According to PBEsol0, tetragonal PTO has a calculated electronic band gap of 3.57 eV.
According to GFN1-xTB (tight binding), Ga$_{6}$InAs$_{7}$ (R3m) (4 GPa) has a volume per atom of 22.8 A^3/atom.
At the PET-OMAD-S (machine-learned potential) level, ordered Ge$_{1.5}$Si$_{1.5}$N$_{4}$ (R$\bar{3}$m) (remark: without LO-TO splitting) shows an ω$_{max}$(Γ) of 899 cm^-1.
According to HSEsol, a 2D slab of ordered W$_{0.5}$Mo$_{0.5}$S$_{2}$ has a calculated minimum vertical band gap of 2.192 eV.
At the PBEsol level, InSc$_{2}$YN$_{4}$ (Cccm) shows a ΔH$_{f}$ of -1.41 eV per atom.
According to PBEsol, MgPbO3 (R3c) has a ΔH$_{f}$ of -1.66 eV per atom.
At the PET-MAD-S 1.6+D3(BJ) (machine-learned potential) level, Mo$_{2}$W$_{2}$Se$_{7}$Te (P3m1) shows a G$_{H}$ of 27.03 GPa, a VRH Young's modulus of 66.56 GPa, a C$_{11}$ of 165.8 GPa, a C$_{12}$ of 30.43 GPa, a C$_{13}$ of 7.46 GPa and a C$_{33}$ of 39.61 GPa.
At the r2SCAN level, Ga$_{2}$YLaO$_{6}$ (P4/mmm) (remark: without LO-TO splitting) shows an ω$_{max}$(Γ) of 779 cm^-1.
At the PBEsol level, GaInPSb (R3m) (ε$_{biax}$ = -0.5% in the (0001) plane) shows a calculated electronic band gap of 0.00 eV.
According to PBEsol, Ti$_{6}$CN$_{5}$ (P2/m) has a minimum first-shell coordination distance d$_{min}$ of N of 2.099 angstrom and a distance from N to its farthest first-shell neighbor of 2.129 angstrom.
At the HSE06 level, bismuth sodium titanate (I$\bar{4}$2m) shows a calculated electronic band gap of 3.56 eV. Measurements on NaBiTi2O6 (alloy, R3c) find a band gap of 3.26 eV (diffuse reflectance).
According to PBE, YTiO3 (Pm-3m) has a volume per atom of 11.7 A^3/atom. Experimentally, YTiO3 (Pnma) has a volume of 11.55 Å³/atom (293 K, diffraction).
According to r2SCAN, zinc-blende ZnO has a G$_{H}$ of 43.24 GPa, a VRH Young's modulus of 118.5 GPa, a C$_{11}$ of 180.0 GPa, a C$_{12}$ of 138.8 GPa and a C$_{44}$ of 70.66 GPa. As measured, ZnO (P63mc) has a shear modulus of 47 GPa and a Young's modulus of 127 GPa (ceramic, 298 K, extrapolated to zero porosity).
According to PBEsol, antiperovskite La3AlN (Pm-3m) has a density of states within about 0.2 eV of the Fermi energy of 0.534 states/eV per atom.
At the r2SCAN level, hexagonal antiperovskite Ba$_{3}$NaN shows a volume per atom of 43.5 A^3/atom.
At the vdW-DF level, ZrHf$_{2}$S$_{5}$Te (P3m1) (+2.4% biaxial (0001) strain at constant perpendicular cell length) (remark: doubtful) shows a density of states within about 0.2 eV of the Fermi energy of 0.127 states/eV per atom.
At the PBE level, Mo$_{5}$Ti$_{3}$CN$_{7}$ (Cm) (ε$_{biax}$ = +3.6% in the (010) plane) shows an a of 10.29 angstrom, a b lattice parameter of 5.618 angstrom, a unit cell dimension c of 5.820 angstrom, a ρ of 7.240 g/cm3, an average distance from each atom to its closest neighbor of 2.184 angstrom and a minimum first-shell coordination distance d$_{min}$ of Ti of 2.148 angstrom.
At the rev-vdW-DF2 level, a 2D slab of WReTe$_{3}$S shows a density of states within about 0.2 eV of the Fermi energy of 0.323 states/eV per atom.
At the r2SCAN+rVV10 level, PbAs$_{2}$Sb$_{2}$O$_{9}$ (I4/mmm) (10 GPa) (remark: doubtful) shows a density of states within about 0.4 eV of the Fermi energy of 0.065 states/eV per atom.
At the PBE level, ordered Cd$_{0.2}$Zn$_{0.8}$S (I$\bar{4}$m2) (at the lattice parameters of CdZn$_{4}$Se$_{5}$) shows a calculated minimum vertical band gap of 1.154 eV. Experimentally, Cd0.2Zn0.8S (alloy, F-43m) has a band gap of 3.25 eV (film, 190 nm, optical absorption).
At the PBEsol level, Sn$_{2}$Ni$_{3}$Ag$_{2}$ (Cm) shows a density of states within about 0.2 eV of the Fermi energy of 0.614 states/eV per atom.
According to PBEsol, CoIrRuTa (Pmmm) (ε$_{biax}$ = -1.5% in the (100) plane) has a density of states within about 0.2 eV of the Fermi energy of 0.774 states/eV per atom, an avg. Fermi velocity v$_{F}$ of 4.253 10⁵ m/s, a strain-induced change in total energy of 8.461 meV/atom and an average in-plane stress (σ$_{xx}$ + σ$_{yy}$)/2 (tensile > 0) of -6.812 GPa.
At the PBE level, TiZrSr$_{2}$O$_{6}$ (P4mm) shows a volume per atom of 13.5 A^3/atom.
At the PBEsol level, PbSc2ZrO6 (R32) shows an a of 5.647 angstrom, a unit cell dimension c of 13.76 angstrom, a ρ of 6.349 g/cm3, an average distance from each atom to its closest neighbor of 2.051 angstrom, a minimum first-shell coordination distance d$_{min}$ of Sc of 2.026 angstrom and a distance from Sc to its farthest first-shell neighbor of 2.169 angstrom.